Computed values

zinc-blende BP in F-43m, ε = -3% along [111], all other strain components zero by GW (G0W0 from PBE) -> calculated energy band gap 1.6 eV [experiment: unstrained BP (adamantine, F-43m): band gap 2.0 eV (300 K)]
Rb4Cl3F in Pm-3m by HSE06@PBE -> calculated energy band gap 6.5 eV
Ga3P2As in I-4m2 by GW (G0W0 from PBE) -> calculated energy band gap 2.0 eV
cubic Ag2O, at a pressure of 3 GPa by WC -> calculated energy band gap 0.0 eV [experiment: Ag2O (Pn-3m) at ambient pressure: band gap 1.4 eV]
anti-NiAs-type NbN, +2% (0001) biaxial strain, out-of-plane dimension fixed by PBEsol -> calculated energy band gap 0.0 eV [experiment: unstrained NbN (phase not stated): band gap 0 eV (a metal, no gap)]
wurtzite CdS by r2SCAN0 -> calculated energy band gap 3.3 eV [experiment: band gap 2.4 eV (bulk)]
AlScN2 in P3m1 by LDA -> calculated energy band gap 3.2 eV
zinc-blende AlAs in F-43m by PBE+D3(BJ) -> calculated energy band gap 1.5 eV [experiment: band gap 2.16 eV (298 K)]
rock-salt SrO, -2% isotropic strain within the (001) plane by revPBE -> calculated energy band gap 3.3 eV [experiment: unstrained SrO (Fm-3m): band gap 5.7 eV]
ilmenite-type CdGeO3 by PBEsol -> calculated energy band gap 1.6 eV
CdAs2 in I4_122 by B3LYP -> calculated energy band gap 1.4 eV [experiment: band gap 1.0 eV (298 K)]
β-Mg2Si by GW (G0W0 from PBE) -> calculated energy band gap 0.5 eV [experiment: band gap 0.77 eV (extrapolated to 0 K)]
ScInN2 in P-4m2 by GW (G0W0 from PBEsol) -> calculated energy band gap 2.1 eV
AlBP2 in P-4m2, -2.25% (110) biaxial strain, out-of-plane dimension fixed by PBE0@PBE -> calculated energy band gap 1.7 eV
Ti2CO in R-3m by LDA -> calculated energy band gap 0.0 eV
B1 PbTe, +0.5% isotropic strain within the (001) plane by GW (G0W0 from PBE) -> calculated energy band gap 1.1 eV [experiment: unstrained PbTe (Fm-3m): band gap 0.3 eV (approximate)]